First-principles data

Q: What does PBE0@PBE give for AlGaO3 in R-3?
A: The calculated minimum vertical band gap is 6.293 eV.
In the lab, AlGaO3 (alloy, R-3c) shows a band gap of 6.45 eV (film, XPS energy-loss onset).

Q: What does PW91 give for a sheet of WMoS3Se?
A: The calculated minimum vertical band gap is 1.595 eV.

Task: estimate the DFT-HSE06 result for wurtzite BP (+3% strain along [11-20], no Poisson relaxation).
Answer: calculated minimum vertical band gap 3.266 eV
Experimentally, BP (F-43m) has a smallest direct gap of 4.25 eV (film, photo- and electroreflectance).

Q: What does HSE06@PBE give for willemite-II N4Si3?
A: The calculated minimum vertical band gap is 5.737 eV.
In the lab, N4Si3 (Fd-3m) shows a band gap of 4.85 eV (powder, soft X-ray emission and absorption).

Task: estimate the GW (G0W0 from PBE) result for GeO4Si in Cmmm (+1% uniaxial deformation along [100]).
Answer: calculated minimum vertical band gap 4.984 eV

Task: estimate the PBE0+D3(BJ)-ATM result for GeMg4O8Si in F-43m.
Answer: calculated minimum vertical band gap 6.691 eV

Task: estimate the DFT-HSE06 result for S3Sb4Se3 in Pm (-0.5% uniaxial deformation along [010]).
Answer: calculated minimum vertical band gap 1.567 eV
Measurements on S3Sb4Se3 (alloy, Pnma) find a band gap of 1.33 eV (nanostructure, optical absorption).

Task: estimate the HSE03 result for C6Si5Sn in P3m1 (-2.4% (10-10) biaxial strain).
Answer: calculated minimum vertical band gap 3.072 eV

Q: What does optB88-vdW give for S3SeW2 in R3m?
A: The calculated minimum vertical band gap is 1.446 eV.

Q: What does GLLB-SC give for Pb2ZrTiO6 in P4mm (-1% uniaxial strain along [110])?
A: The calculated minimum vertical band gap is 3.646 eV.

Q: What does B3LYP give for wurtzite CuI in P63mc (-0.8% uniaxial deformation along [0001])?
A: The calculated minimum vertical band gap is 2.661 eV.
Experimentally, unstrained CuI (F-43m) has a band gap of 2.95 eV.

Q: What does DFT-PBEsol give for CdSSeZn in R3m (-0.5% (0001) biaxial strain)?
A: The calculated minimum vertical band gap is 0.549 eV.
Measurements on Cd0.5Zn0.5S0.5Se0.5 (wurtzite, P63mc) find a band gap of 2.45 eV (film, 300 K, optical transmission).